Calculated properties

With r2SCAN, we obtain for HfTiZnN [Cmcm] a volume of 13.7 Å³ per atom.

With r2SCAN, we obtain for rhombohedral NiBe3Al2 [R-3m, No. 166] a volume of 10.4 Å³ per atom.

As measured, MgI2 (P-3m1) has a volume of 34.18 Å³/atom (150 K, diffraction). With r2SCAN+rVV10, we obtain for CdI2-type MgI2 [P-3m1, No. 164] a volume of 34.4 Å³ per atom.

Experiment gives Rb2LiAsO4 (Cmc21) a volume of 16.88 Å³/atom (diffraction). With r2SCAN, we obtain for orthorhombic Rb2LiAsO4 [Cmc2_1, No. 36] a volume of 16.7 Å³ per atom.

Calculations on LaAgSi [I41md] with PBEsol yield a volume of 23.0 Å³ per atom.

Experimentally, HgCdO2 (C2/m) has a volume of 15.04 Å³/atom (diffraction). Calculations on HgCdO2 [P63/mmc] with r2SCAN+rVV10 yield a volume of 16.1 Å³ per atom.

Calculations on hexagonal Y5Pb3 [P6_3/mcm, No. 193] with PBE yield a volume of 29.7 Å³ per atom.

Calculations on D023-ZrGa3 with r2SCAN yield a volume of 17.0 Å³ per atom.

Calculations on Hf2N2ICl [P21/m] with r2SCAN+D4 yield a volume of 19.6 Å³ per atom.

Calculations on Rh2InTe [P4/nmm] with PBE yield a volume of 21.8 Å³ per atom.

When ScPd (Pm-3m) is measured, the volume is 17.69 Å³/atom (diffraction). With r2SCAN+rVV10, we obtain for ScPd [Pm-3m] a volume of 17.7 Å³ per atom.

Calculations on orthorhombic AgCd4Te5 [Imm2, No. 44] with PBE yield a volume of 35.3 Å³ per atom.

With r2SCAN+rVV10, we obtain for triclinic K2Li3YO4 [P-1, No. 2] a volume of 13.1 Å³ per atom.

With r2SCAN+rVV10, we obtain for CdCl2-type CdBr2 [R-3m] a volume of 28.8 Å³ per atom.

Calculations on orthorhombic PbSnF8 [Pmma, No. 51] with r2SCAN+rVV10 yield a volume of 12.2 Å³ per atom.

Calculations on monoclinic CsWO3(OH) [P2_1, No. 4] with r2SCAN yield a volume of 18.2 Å³ per atom.

Calculations on cubic Ca3NPo [Pm-3m, No. 221] with r2SCAN+rVV10 yield a volume of 23.5 Å³ per atom.

With rev-vdW-DF2, we obtain for orthorhombic LaTeI [Pmmn, No. 59] a volume of 42.6 Å³ per atom.

With PBEsol, we obtain for monoclinic Ba4Pd11Cd2H2 [C2/m, No. 12] a volume of 19.1 Å³ per atom.

Experimentally, K2SrTa2O7 (I4/mmm) has a volume of 14.42 Å³/atom (diffraction). With r2SCAN, we obtain for Ruddlesden–Popper K2SrTa2O7 a volume of 14.4 Å³ per atom.

As measured, ZrPt (Pm-3m) has a volume of 18.13 Å³/atom (diffraction). Calculations on orthorhombic ZrPt [Pmma, No. 51] with r2SCAN+rVV10 yield a volume of 18.0 Å³ per atom.

With PBEsol, we obtain for CrB-type YSi [Cmcm, No. 63] a volume of 21.1 Å³ per atom.

Calculations on trigonal TlGeIO6 [P312, No. 149] with r2SCAN yield a volume of 15.6 Å³ per atom.

With r2SCAN, we obtain for tetragonal VRe2Si2 [I4/mmm, No. 139] a volume of 13.3 Å³ per atom.

Calculations on orthorhombic Rb3TlAs2 [Ibam, No. 72] with r2SCAN+rVV10 yield a volume of 36.9 Å³ per atom.

With r2SCAN+rVV10, we obtain for orthorhombic Ga3Al2Ge3Te4 [Pmn2_1, No. 31] a volume of 27.7 Å³ per atom.

Calculations on rhombohedral NaYMgCl6 [R3, No. 146] with r2SCAN+rVV10 yield a volume of 25.7 Å³ per atom.

In the lab, LaScO3 (Pnma) shows a volume of 13.31 Å³/atom (diffraction). Calculations on LaScO3 [R3c] with r2SCAN yield a volume of 13.3 Å³ per atom.

Calculations on tetragonal KLaF4 [P4/mmm, No. 123] with r2SCAN yield a volume of 17.1 Å³ per atom.

Calculations on orthorhombic BiCdO2I [Amm2, No. 38] with HSE06+D3 yield a volume of 20.8 Å³ per atom.

When Hf2Pd (I4/mmm) is measured, the volume is 19.48 Å³/atom (diffraction). With r2SCAN+rVV10, we obtain for tetragonal Hf2Pd [I4/mmm, No. 139] a volume of 19.0 Å³ per atom.

Calculations on triclinic Cu6Ga4S9 [P1, No. 1] with r2SCAN yield a volume of 18.1 Å³ per atom.